Computed values

## In30 Mg1 Mo1 O32 (space group No. 99)
r2SCAN results
calculated electronic band gap: 0.00 eV

## Ba4Zr27InPb4 (space group Cmm2)
r2SCAN results
calculated electronic band gap: 0.00 eV

## Al1 Co7 (space group No. 225)
r2SCAN results
calculated electronic band gap: 0.00 eV

## M-type YTaO₄
HSE06 results
calculated electronic band gap: 5.71 eV
measured: band gap 5.0 eV (transmittance)

## In2 K1 Sc3 Se6 (space group No. 12)
HSE06 results
calculated electronic band gap: 1.07 eV

## Li10RhIrPd8In12 (space group F-43m)
r2SCAN+rVV10 results
calculated electronic band gap: 0.00 eV

## BaZnO2 (space group P3121)
r2SCAN+U results
calculated electronic band gap: 2.85 eV

## Ag1 F12 H8 N2 Na1 Zn4 (space group No. 6)
r2SCAN results
calculated electronic band gap: 3.25 eV

## O1 P1 Sc1 Zn1 (space group No. 166)
r2SCAN results
calculated electronic band gap: 0.79 eV

## Au1 Er5 Pd2 (space group No. 130)
r2SCAN results
remark: 4f levels left out
calculated electronic band gap: 0.00 eV

## Hg1 O3 Zn2 (space group No. 43)
HSE06 results
calculated electronic band gap: 0.91 eV

## Cu2 O2 Sr1 (space group No. 12)
HSE06 results
calculated electronic band gap: 2.27 eV
measured: Cu2 O2 Sr1 (phase not stated): band gap 3.3 eV (direct)